* CuInAl3GaS8 [R3m]: SevenNet-0 (machine-learned potential) E_f -0.82 eV/atom
* ZrNiCdAl [P-6m2]: DFT-HSE06 calculated bandgap energy 0.00 eV
* Hf3ON [R3m]: MACE-MPA-0 (machine-learned potential) mean atomic volume 14.0 Å^3/atom
* TiPt2S5Se [P3m1]: DFT (LDA) density of states N(E) averaged over approximately E_F ± 0.2 eV 0.119 states/eV per atom
* HgCd3S3Te [R3m]: r²SCAN+SOC calculated bandgap energy 0.00 eV
* W3Te4 [P63/m]: DFT-PBEsol lowest zone-center optical phonon frequency (negative if imaginary) 52.94 cm^-1
* Ti4B2PSe [P-6m2]: DFT-HSE06 density of states N(E) averaged over approximately E_F ± 0.2 eV 0.351 states/eV per atom
* Au3Cu [Cmmm]: DFT-r2SCAN electron-phonon coupling strength λ 0.258, electronic mean free path at room temperature 23.22 nm
* InGa4P5 [Imm2]: GFN1-xTB (tight binding) mean atomic volume 23.0 Å^3/atom
* A15 Ti3Ir, (001) in-plane biaxial strain of +1.2%: SevenNet-l3i5 (machine-learned potential) (remark: without LO-TO splitting) top zone-centre optical mode 342 cm^-1
* BAlAs2 [Pmm2], -1.5% biaxial strain in the (001) plane: DFT-HSE06 calculated direct gap E_g,dir 0.785 eV, elastic strain energy 4.945 meV per atom, mean in-plane stress σ_∥ (positive = tensile) -2.991 GPa
* ZrMo2N [P4/nmm]: MS-B86bl mean atomic volume 14.0 Å^3/atom
* CuPN2 [I-42d]: PET-OMAD-S (machine-learned potential) mean atomic volume 9.4 Å^3/atom
* Cu6SnSb [Fm-3m]: mBEEF E_f 0.02 eV/atom
* NbSi4GeC4 [Cm]: PET-OMat-S (machine-learned potential) polycrystalline shear modulus in the Voigt-Reuss-Hill approximation 79.41 GPa, Young's modulus E in the Hill approximation 204.3 GPa, Poisson's ratio (Voigt–Reuss–Hill average) 0.286, longitudinal wave speed c_L in a polycrystal 7.944 km/s, S-wave velocity of the polycrystalline material 4.348 km/s, elastic-constant Debye temperature T_D 615.7 K
* CsNaS [P4/nmm]: PET-OMAD-S (machine-learned potential) E_f -1.11 eV/atom
* BaCaHf2O6 [Imm2], on the lattice of SrCaHf2O6: DFT-r2SCAN average nearest-neighbour interatomic distance 2.139 Å, average Ba-site bond length (5 nearest neighbors) 2.691 Å
* K4CdAs2 [R-3m]: DFT-PBEsol mean atomic volume 37.5 Å^3/atom; vs lab value: volume = 38.42 Å³/atom (diffraction)
* Ta3W6NbNi2 [Immm]: LDA (VWN) density of states N(E) averaged over approximately E_F ± 0.4 eV 0.839 states/eV per atom
* Sr2CoZnO2Se2 [P3m1]: DFT-HSE06 (remark: not the ground state) calculated bandgap energy 2.68 eV
* Na2CdZnF6 [Fm-3m]: DD-RSH-CAM calculated direct gap E_g,dir 9.472 eV
* TiS [P-6m2]: revTPSS E_f -1.59 eV/atom; vs lab value: TiS (P63/mmc): formation enthalpy = -65 kcal/mol (298 K)
* ScKTe2 [P-421m]: DFT-HSE06 (remark: without LO-TO splitting) top zone-centre optical mode 278 cm^-1
* YbNi2Si2 [I4/mmm], (100) in-plane biaxial strain of +1.5%: DFT-PBEsol mean atomic volume 14.6 Å^3/atom
* Ir2AgAuSn8 [I4/mmm]: r²SCAN-L calculated bandgap energy 0.00 eV
* Sr2Ir2GaGe [P4mm]: SevenNet-l3i5 (machine-learned potential) (remark: doubtful: it relaxed to a cell whose proportions differ from the given one's by over 8%) lowest zone-center optical phonon frequency (negative if imaginary) 75.96 cm^-1
* Ga3AlN4 [Amm2]: DD-PBE0 calculated bandgap energy 3.64 eV; vs lab value: Al0.25Ga0.75N (alloy, amorphous): optical gap = 4.1 eV (film, from transmission cutoff near 300 nm, UV-visible transmission)
* KInI2 [R3m]: DFT-HSE06 unit-cell parameter a 4.912 Å, lattice constant c 25.96 Å, density 3.745 g/cm^3, average nearest-neighbour interatomic distance 3.549 Å, mean separation ⟨d⟩ between indium and its 6 closest neighbors 3.540 Å
* AuGaSe2 [P42/m], (110) in-plane biaxial strain of +2%, no out-of-plane cell relaxation: DFT-HSE06 (remark: without LO-TO splitting) top zone-centre optical mode 285 cm^-1
* K2CaPbO4 [P2/m]: DFT-PBEsol (remark: doubtful) low-frequency dielectric constant 13.1
* Al4NP2As [Pm]: MACE-MPA-0 (machine-learned potential) mean atomic volume 18.3 Å^3/atom
* Lu4S4TeSe [C2/m]: MACE-MPA-0+D3(BJ) (machine-learned potential) mean atomic volume 25.4 Å^3/atom